CoPd2Ni3 in Amm2, #38, biaxial ε∥ = -3.6%, (001) plane by DFT-PBE -> volume 12.2 Å³/atom
AgCuIn in I4mm, #107, +1% axial strain in the [001] direction by MACE-MPA-0 (machine-learned potential) -> volume 17.4 Å³/atom
karelianite (vanadium trioxide), AFM, alternating (10-10) planes by DFT-PBE -> density of states within about 0.4 eV of the Fermi level 0.638 states/eV per atom, largest spin moment on one atom 1.393 μB, energy relative to the ferromagnetic start -12.43 meV per V atom; vs lab value: V2O3 (R-3c): ordered moment 1.2 μB (for V)
wurtzite cadmium(II) sulfide in P63mc, #186, biaxial ε∥ = +0.8%, (0001) plane by DFT-PBE -> energy relative to the unstrained cell 0.680 meV/atom, mean in-plane stress, positive in tension 0.712 GPa
Sc4In3N7 in R-3m, #166, ordering with R-3m symmetry, 14% of pairs unlike by PET-OMAD-S (machine-learned potential) -> elastic constant C44 109.2 GPa, Poisson's ratio (Hill average) 0.233, longitudinal speed of sound in a polycrystal 7.531 km/s, transverse speed of sound in a polycrystal 4.444 km/s, elastic Debye temperature 644.9 K
Hf2SnSiO8 in I-4m2, #119, biaxial ε∥ = +4.5%, (100) plane by MACE-MPA-0+D3(BJ) (machine-learned potential) -> energy relative to the unstrained cell 49.16 meV/atom, mean in-plane stress, positive in tension 13.27 GPa
PtNi3Al4 in Pm, #6 by SevenNet-l3i5 (machine-learned potential) (remark: without LO-TO splitting) -> highest zone-center phonon frequency 364 cm-1
Ba2PbTiO6 in P4mm, #99 by WC -> computed band gap 0.88 eV
InGaPBi in Cm, #8 by DFT-PBE -> formation energy -0.09 eV/atom
In2Ga2AlSb5 in R3m, #160, biaxial ε∥ = -0.75%, (0001) plane by HSE03 -> computed band gap 0.00 eV
TaSb2VO10 in Amm2, #38 by DFT-PBEsol -> volume 15.9 Å³/atom
HfVMo2 in P2/m by DFT-PBEsol -> bulk modulus 198 GPa
wurtzite aluminium arsenide, under biaxial strain of +3% in the (0001) plane, other dimensions fixed by GFN1-xTB (tight binding) -> energy relative to the unstrained cell 17.77 meV/atom, mean in-plane stress, positive in tension 4.047 GPa
YPt3B in R-3m, #166 by DFT-PBEsol -> lowest optical phonon at the zone centre (negative if imaginary) -127.7 cm⁻¹
MoSeTe in P-6m2, #187, +0.75% axial strain in the [1-100] direction by PBE+D3(BJ) (remark: without LO-TO splitting) -> highest zone-center phonon frequency 336 cm-1
HgZnPI in Pmm2, #25, biaxial ε∥ = -1%, (001) plane by PET-OMAD-S (machine-learned potential) -> volume 27.7 Å³/atom
Sn2HfZrO6 in P4/mmm, #123 by AM05 -> computed band gap 1.75 eV
barium hydride chloride in P63/mmc, #194, using the SrHCl cell parameters by PET-OMAD-S (machine-learned potential) (remark: without LO-TO splitting) -> highest zone-center phonon frequency 1188 cm-1
GaTaAs2I2 in Pm, at 1 GPa by PET-MAD-S 1.6+D3(BJ) (machine-learned potential) -> volume 25.9 Å³/atom
TiSi3O8 in R-3m, #166, ordering with R3m symmetry, 12% of pairs unlike by PBE0 -> computed band gap 5.47 eV
Zr3TiO8 in I-42m, #121, biaxial ε∥ = -1%, (001) plane by rigid-ion Morse (force field) -> volume 11.0 Å³/atom
LaNbSe4 in I41/a, #88 by HSE06@PBE -> computed smallest direct gap 1.791 eV
CoPtGeSi in Pm, #6, biaxial ε∥ = +0.75%, (001) plane by PET-OMat-S (machine-learned potential) -> energy relative to the unstrained cell 1.246 meV/atom, mean in-plane stress, positive in tension 1.837 GPa
Cd3SSeTe in Cc, #9 by Stillinger-Weber (force field) -> bulk modulus 51 GPa
Au2ScGaSe4 in P-3m1, #164 by DFT-PBE -> lowest optical phonon at the zone centre (negative if imaginary) 12.59 cm⁻¹
LaCuS2 in P21/c, #14, +2% axial strain in the [010] direction by PBE+U -> computed band gap 1.44 eV
Cr3Ge in Pm-3n, #223 by DFT-PBEsol -> formation energy -0.17 eV/atom
face-centered cubic nickel, biaxial ε∥ = +1.5%, (111) plane by DFT-PBEsol (remark: doubtful) -> net magnetic moment 0.61 μB/atom; vs lab value: unstrained Ni (fcc, Fm-3m): saturation moment per atom 0.604 μB
antifluorite potassium monoxide by DFT-PBE -> volume 22.3 Å³/atom; vs lab value: volume 22.22 Å³/atom (diffraction)
AuC6 in P6/mmm by GFN1-xTB (tight binding) (remark: doubtful: it relaxed to a cell whose proportions differ from the given one's by over 8%; without LO-TO splitting) -> highest zone-center phonon frequency 1494 cm-1
HfZrTi2Se8 in Pmm2 by MACE-MPA-0 (machine-learned potential) (remark: without LO-TO splitting) -> highest zone-center phonon frequency 194 cm-1
ScAl7N8 in Pm, #6 by PBEsol0 -> computed band gap 5.84 eV